Calculated properties

crystal & space group & case & method & total magnetic moment per atom [μB/atom] & expt. \\
\hline
post-perovskite calcium iridate & - & - & PBEsol & 0.1 & saturation moment per atom = 0.008 μB (polycrystal, 5 K, SQUID magnetometry) \\
CuF2 & Pbca & +1% uniaxial strain along [100], other dimensions held & LDA+U & 0.0 & - \\
O'3-sodium nickel dioxide & - & - & WC & 0.2 & - \\
AgPd$_2$Ru & Fm$\bar{3}$m & - & r2SCAN & 0.8 & - \\